DFT results

- 3C-SiC: PBEsol (remark: without LO-TO splitting) maximum zone-center phonon frequency (no LO-TO splitting) 786 cm⁻¹; vs experiment: highest zone-centre phonon = 797.5 cm⁻¹ (3C (zinc blende), 292 K, FTIR reflectance)
- Hg₃S₂Te (P3m1): PET-OMat-S (machine-learned potential) (remark: without LO-TO splitting) maximum zone-center phonon frequency (no LO-TO splitting) 253 cm⁻¹
- In₃P₂As (P3m1): PBE+D3 (remark: without LO-TO splitting) maximum zone-center phonon frequency (no LO-TO splitting) 319 cm⁻¹
- wurtzite InN, -1.5% uniaxial strain along [0001]: LAK (remark: without LO-TO splitting) maximum zone-center phonon frequency (no LO-TO splitting) 567 cm⁻¹; vs experiment: InN (F-43m): highest zone-centre phonon = 457 cm⁻¹ (film, Raman scattering)